## Au₂Ni₃Sb₂ in Cm
r²SCAN results
calculated band gap: 0.0 eV

## Ga₆N₅As in P3m1
MACE-MPA-0 (machine-learned potential) results
volume: 13 Å³/atom

## CdI2-type magnesium diiodide, -1.6% biaxial strain in the (0001) plane
optB88-vdW results
volume: 34 Å³/atom
observed: unstrained MgI2 (P-3m1): volume = 34.18 Å³/atom (150 K, diffraction)

## Li₃In in Fm3̄m
MACE-MPA-0 (machine-learned potential) results
bulk modulus: 23 GPa

## InGaSeTe, sheet
HSE06@PBE results
remark: doubtful
electron affinity: 3.3 eV

## Sr₂HfTiO₆ in I4/m
GGA-PBEsol results
remark: without LO-TO splitting
highest zone-center phonon: 822 cm-1

## Zn₅S₂Se₂Te in I4̄m2
Stillinger-Weber (force field) results
shear modulus (Hill average): 30.50 GPa
Young's modulus (Hill average): 81.67 GPa
elastic constant C11: 143.5 GPa
elastic constant C12: 55.40 GPa
elastic constant C13: 65.10 GPa
elastic constant C33: 106.5 GPa

## Sr2TiNbS6 in P4/mmm
SevenNet-0 (machine-learned potential) results
lowest optical phonon at the zone centre (negative if imaginary): -84.51 cm⁻¹